## SrNb2Se6 in P-31m
BLYP results
V/N: 30.7 Å^3/atom

## Pt<sub>3</sub>Ag<sub>5</sub> in Cmmm
EAM (force field) results
V/N: 15.6 Å^3/atom

## Y<sub>3</sub>IrAl<sub>3</sub>SnGe in P-6, [11-20] axis strained uniaxially by +1.5%
HSE results
V/N: 20.8 Å^3/atom

## Pb<sub>4</sub>Zn<sub>2</sub>Se<sub>3</sub>Te<sub>3</sub> in C2/m, at a pressure of 3 GPa
SevenNet-0 (machine-learned potential) results
V/N: 27.3 Å^3/atom

## VO in F-43m
HSE results
remark: not the ground state
V/N: 12.0 Å^3/atom
lab value: VO (Fm-3m): volume 8.57 Å³/atom (diffraction)

## TaPt<sub>3</sub> in Fm-3m
MACE-MPA-0 (machine-learned potential) results
V/N: 16.3 Å^3/atom
lab value: TaPt3 (Pmmn): volume 15.39 Å³/atom (diffraction)

## Cr<sub>3</sub>W<sub>3</sub>Ge<sub>2</sub> in R32
r²SCAN results
V/N: 13.6 Å^3/atom

## CaSr<sub>3</sub>Pd in I4mm
AM05 results
V/N: 42.3 Å^3/atom

## GeO2 in P21/c
GGA-PBEsol results
V/N: 17.6 Å^3/atom
lab value: GeO2 (P42/mnm): volume 9.21 Å³/atom (diffraction)

## Sr<sub>3</sub>PbHf<sub>2</sub>O<sub>9</sub> in P-3m1
GGA-PBEsol results
V/N: 14.1 Å^3/atom

## Zn<sub>4</sub>S<sub>2</sub>SeTe in P4/mmm
SevenNet-0 (machine-learned potential) results
V/N: 19.4 Å^3/atom

## HfNbCoSi<sub>2</sub> in C2/m, ε<sub>biax</sub> = -3% in the (010) plane
r²SCAN results
V/N: 14.2 Å^3/atom

## Ti<sub>4</sub>GeN<sub>2</sub> in Cmcm, [100] axis strained uniaxially by +1.5%
r²SCAN results
V/N: 12.4 Å^3/atom

## La<sub>4</sub>MoSbSe<sub>2</sub> in P2/m
SevenNet-l3i5 (machine-learned potential) results
V/N: 30.9 Å^3/atom

## AlBPSb in Pm, -1% biaxial strain in the (001) plane
r²SCAN results
V/N: 19.0 Å^3/atom

## Mo4Se6TeS in P1
HSE06+D3(BJ) results
V/N: 19.8 Å^3/atom

## W<sub>3</sub>Co<sub>2</sub>Al<sub>3</sub> in P-62m, ε<sub>biax</sub> = +2.4% in the (11-20) plane
r²SCAN+SOC results
V/N: 14.6 Å^3/atom

## V<sub>2</sub>MoO<sub>8</sub> in Cmm2, [100] axis strained uniaxially by +1.5%
PET-MAD-S 1.6 (machine-learned potential) results
V/N: 13.4 Å^3/atom
lab value: unstrained V2MoO8 (Cmm2): volume 13.18 Å³/atom (diffraction)

## Cd<sub>4</sub>S<sub>2</sub>SeTe in P-4m2
GGA-PBEsol results
V/N: 27.9 Å^3/atom

## PtSCl<sub>2</sub> in P-1, ε<sub>biax</sub> = +1.2% in the (100) plane
r²SCAN+rVV10 results
V/N: 22.9 Å^3/atom

## rock-salt YSe in Fm-3m, [001] axis strained uniaxially by +1.6%
r²SCAN results
V/N: 24.2 Å^3/atom
lab value: unstrained YSe (Fm-3m): volume 23.76 Å³/atom (diffraction)

## B1 InP
DFT-LDA results
V/N: 19.9 Å^3/atom
lab value: InP (F-43m): volume 25.41 Å³/atom (diffraction)

## Cs<sub>2</sub>Zn<sub>2</sub>SbP in Pmmn
GGA-PBEsol results
V/N: 31.3 Å^3/atom

## Fe<sub>3</sub>Pt<sub>12</sub>Al in P4/mmm
GGA-PBEsol results
V/N: 14.4 Å^3/atom